First-principles data

ZnCdTe2 (space group P-4m2) by vdW-DF-cx -> atomic volume 32.0 A^3/atom
cubic magnesium zinc oxide Mg$_3$ZnO$_4$ (space group P-43m, #215) by LDA -> atomic volume 11.5 A^3/atom
Cr2Ti2HfZrN6 (space group C2) by MACE-MPA-0 (machine-learned potential) -> atomic volume 10.1 A^3/atom
tetragonal Zn$_2$SeTe (space group P-4m2, #115) by PBEsol -> atomic volume 25.1 A^3/atom
monoclinic indium oxide (In$_2$O$_3$) (space group P2$_1$/m, #11) by PBEsol -> atomic volume 12.1 A^3/atom; vs experiment: In2O3 (R-3c): volume 12.61 Å³/atom (diffraction)
In2AsSb (space group P3m1) by PET-OMAD-S (machine-learned potential) -> atomic volume 31.4 A^3/atom
hcp Zn (space group P63/mmc) by PBEsol -> atomic volume 14.1 A^3/atom; vs experiment: volume 15.21 Å³/atom (diffraction)
SrZrO3 (space group Pnma) by MACE-MPA-0 (machine-learned potential) -> atomic volume 14.4 A^3/atom; vs experiment: volume 13.79 Å³/atom (diffraction)
orthorhombic W-Mo compound WMo (space group Cmmm, #65) by SevenNet-0 (machine-learned potential) -> atomic volume 16.1 A^3/atom
B27 titanium monosilicide by PET-OMAD-S (machine-learned potential) -> atomic volume 14.5 A^3/atom
rhombohedral ZrGe$_2$Si$_3$N$_8$ (space group R-3m, #166) by PET-OMat-S (machine-learned potential) -> atomic volume 10.0 A^3/atom
Cr6Cu2CN (space group Fm-3m) by PBE -> atomic volume 11.0 A^3/atom